crystal & symmetry & case & functional & remark & result & measured \\
\hline
AlGa₄PAs₄ & No. 160 & - & GGA-PBEsol & - & volume 22 Å3/atom & - \\
NaSH & R3m & - & DFT-LDA & - & calculated VBM–CBM gap 3.1 eV & - \\
Hg₃ScC & No. 221 & - & DFT-LDA & - & heat of formation 0.8 eV/atom & - \\
Sc3In2N5 & I4/mmm & - & revTPSS & doubtful & harmonic average of the effective mass of holes over crystal directions 0.381 m_0 & - \\
Al₂GaN₃ & No. 156 & -0.75% biaxial strain in the (10-10) plane & GW (G₀W₀@PBE) & - & calculated VBM–CBM gap 4.2 eV & Al2GaN3 (alloy, P63mc): band gap = 4.87 eV (film, optical transmittance and reflectance) \\
SnInAg₅Sb & No. 25 & +1.5% biaxial strain in the (001) plane & DFT-LDA & - & calculated VBM–CBM gap 0.0 eV & - \\
ZnCdMg₂Se₄ & No. 99 & - & GGA-PBE & - & volume 21 Å3/atom & - \\
CoO & No. 166 & on the lattice of MnO & GGA-PBE & - & nearest-neighbor distance averaged over all atoms 2.218 Å; mean distance d_avg of the 6 nearest atoms from the Co site 2.218 Å & - \\
Sn₂Si₃ & No. 12 & +1.2% shear strain between [001] and [010] & HSE06@PBE & - & calculated VBM–CBM gap 0.7 eV & - \\
SnSiO₄ & No. 22 & -3% biaxial strain in the (001) plane & rigid-ion Morse (force field) & - & volume 18 Å3/atom & - \\
FeMnY₂O₆ & No. 187 & at 8 GPa & GGA-PBEsol & not the ground state & total magnetic moment per atom 0.8 μB per atom & - \\
B6N5As & R32 & - & rev-vdW-DF2 & - & volume 10 Å3/atom & - \\
ZnCdSSe & No. 156 & +2.25% shear strain between [0001] and [11-20] & Stillinger-Weber (force field) & - & strain energy Es 1.260 meV/atom; shearing stress 0.759 GPa & - \\
Ti₃W₄ZrSi₈ & No. 6 & +1.5% uniaxial strain along [100], other dimensions held & GGA-PBE & - & nearest-neighbor distance averaged over all atoms 2.530 Å; minimum distance from Si to its nearest neighbors 2.487 Å; longest Si–neighbour distance in the first coordination sphere 3.080 Å & - \\
BaCaSn2O6 & P4/mmm & on the lattice of BaPbSn2O6 & PBE0@PBE & - & calculated smallest direct gap 3.635 eV & - \\
4H-Ge & P63/mmc & -4.5% biaxial strain in the (0001) plane & Tersoff (force field) & - & volume 21 Å3/atom & unstrained Ge (Fd-3m): volume = 22.64 Å³/atom (298 K, diffraction) \\
NbFeTe₃ & No. 11 & spins alternating (010) planes & r²SCAN+rVV10 & - & N(E) within ~0.2 eV of EF 0.315 states/eV per atom; max. atomic spin moment ms 2.635 μ_B & - \\
CuNa₂F₄ & No. 14 & - & PBE+D3 & - & total magnetic moment per atom 0.1 μB per atom & - \\
Hf₃SiO₈ & No. 10 & at 10 GPa & GLLB-SC & - & calculated smallest direct gap 6.045 eV & - \\
Co₂ReCrP₂ & No. 31 & - & PET-OMat-S (machine-learned potential) & - & GH 110.8 GPa; E_Hill 287.2 GPa & - \\
CdI2-type MgI₂ & No. 164 & -1.2% biaxial strain in the (0001) plane & CHGNet 0.3.0+D3(BJ) (machine-learned potential) & - & strain energy Es 0.970 meV/atom; average in-plane stress (tensile positive) -0.420 GPa & - \\
Bi₂Ag₃AsSe₆ & No. 164 & on the lattice of Ag3Bi2SbSe6 & r2SCAN meta-GGA & - & nearest-neighbor distance averaged over all atoms 2.884 Å; mean distance d_avg of the 6 nearest atoms from the As site 2.808 Å & - \\
Co₂CuAuAs₂ & No. 115 & - & PET-OMat-S (machine-learned potential) & without LO-TO splitting & highest Γ-point phonon frequency 265 cm⁻¹ & - \\
GdGa2AlO6 & R3 & -0.75% uniaxial strain along [0001] & GGA-PBEsol & - & max. atomic spin moment ms 6.780 μ_B; strain energy Es 0.486 meV/atom; stress along the uniaxial loading direction (positive for tension) -1.683 GPa & - \\
VWS₂Se₂ & No. 187 & on the lattice of WMoS2Se2 & DFT-LDA & - & degree of spin polarisation around EF -4.67 % & - \\
TiNbHfO₆ & No. 44 & - & GGA-PBE & - & volume 10 Å3/atom & - \\
C & - & isolated sheet, +1.5% uniaxial strain in its plane, at right angles to a shortest lattice vector & GGA-PBEsol & doubtful & WF 4.4 eV & - \\
Sn3SiO8 & R-3 & - & MACE-MPA-0 (machine-learned potential) & - & GH 113.6 GPa; E_Hill 293.1 GPa; elastic stiffness c11 418.0 GPa; elastic stiffness c12 174.2 GPa; elastic stiffness c13 119.1 GPa; elastic stiffness c33 440.4 GPa & - \\
zinc-blende HgSe & F-43m & - & AM05 & - & volume 29 Å3/atom & volume = 27.98 Å³/atom (diffraction) \\
GaAl3P2As2 & Pm & +1.6% uniaxial strain along [001] & GGA-PBEsol & without LO-TO splitting & highest Γ-point phonon frequency 411 cm⁻¹ & - \\
Al₄PAs₂Sb & No. 156 & - & GGA-PBE & - & heat of formation -0.4 eV/atom & - \\
L12 AlFe₃ & - & no spin & r²SCAN+rVV10 & - & N(E) within ~0.4 eV of EF 2.189 states/eV per atom & - \\